Simulation summary

We ran SevenNet-0 (machine-learned potential) on Sr4CoAu [P4/mmm] and found that its atomic volume is 36.6 Å^3/atom.

When orthorhombic In$_{2}$STe [#31] is calculated with DFT (PBEsol), the atomic volume is 27.4 Å^3/atom.

We ran DFT (PBEsol) on tetragonal AuHf$_{4}$Ir [#123] (uniaxial [001] strain of +2%) (remark: without LO-TO splitting) and found that its maximum zone-center phonon frequency (no LO-TO splitting) is 174 cm⁻¹.

We ran DFT (r2SCAN) on CaF2-type nickel disilicide and found that its electrical resistivity at 300 K is 11.5 μΩ cm. When it is measured, the resistivity is 50 μΩ cm.

We ran HISS+SOC on monoclinic OP$_{2}$Zr$_{2}$ [#12] (biaxial ε$_{∥}$ = -3%, (100) plane) and found that its calculated E$_{gap}$ is 0.00 eV.

When tetragonal Zn$_{2}$SiO$_{4}$ (zinc silicate) [#121] (at a pressure of 12 GPa) is calculated with PET-OMat-S+D3(BJ) (machine-learned potential), the isotropic average of the lattice thermal conductivity tensor at 300 K is 9.129 W/m·K, the phonon thermal conductivity κ$_{ph}$ in the plane normal to c at 300 K is 8.141 W/m·K, the κ$_{L}$,c(300 K) is 11.11 W/m·K and the isotopically pure lattice thermal conductivity κ$_{pure}$ at 300 K, averaged over x, y and z is 9.300 W/m·K.

When monoclinic C$_{2}$NO$_{3}$Y$_{6}$ [#12] (at a pressure of 6 GPa) is calculated with DFT (r2SCAN) (remark: without LO-TO splitting), the maximum zone-center phonon frequency (no LO-TO splitting) is 585 cm⁻¹.

When monoclinic PdSe$_{3}$Sn [#12] is calculated with optB88-vdW, the electron effective mass m* is 0.33 mₑ.

We ran DFT (PBEsol) on wurtzite CdSe [P63mc] (-1% biaxial strain in the (10-10) plane) and found that its strain energy is 1.388 meV/atom and its mean in-plane stress σ$_{∥}$ (positive = tensile) is -0.682 GPa.

When ceria (CeO2) [Fm-3m] (+2.4% uniaxial strain along [110]) is calculated with Hartree-Fock, the calculated lowest direct band-gap energy E$_{dir}$ is 14.14 eV. In the lab, unstrained CeO2 (cubic fluorite, Fm-3m) shows a smallest direct gap of 3.27 eV (powder, UV-vis absorption).

When rhombohedral AlInLa$_{2}$O$_{6}$ [#148] is calculated with DFT (r2SCAN) (remark: doubtful), the hole eff. mass (directional harmonic avg.) is 1.539 mₑ.

When tetragonal BaCuGe$_{3}$ [#107] is calculated with DFT (PBEsol), the D(E) averaged from about 0.2 eV below to about 0.2 eV above E$_{F}$ is 0.210 states/eV per atom.

We ran r2SCAN+D3(BJ) on triclinic AsF$_{4}$O$_{4}$Sb$_{3}$ [#1] (remark: doubtful: it relaxed to a cell whose proportions differ from the given one's by over 8%) and found that its ⟨ε$_{∞}$⟩ is 3.377 and its orientationally averaged refractive index in the long-wavelength limit is 1.838.

We ran SevenNet-l3i5 (machine-learned potential) on orthorhombic MgSe$_{3}$Zn$_{2}$ [#36] (remark: without LO-TO splitting) and found that its maximum zone-center phonon frequency (no LO-TO splitting) is 264 cm⁻¹.

We ran PBEsol on HSE06 bands + spin-orbit coupling on cubic BaGeSr [#216] and found that its electron mobility averaged over all directions at 300 K is 17.64 cm2/V·s and its μ$_{h}$ (300 K, directional average) is 15.98 cm2/V·s.

We ran r2SCAN+D3(BJ) on tetragonal BePbSb$_{2}$ [#122] (+2% biaxial strain in (100), no Poisson relaxation) and found that its D(E) averaged from about 0.2 eV below to about 0.2 eV above E$_{F}$ is 0.101 states/eV per atom, its strain energy is 7.453 meV/atom and its mean in-plane stress σ$_{∥}$ (positive = tensile) is 2.010 GPa.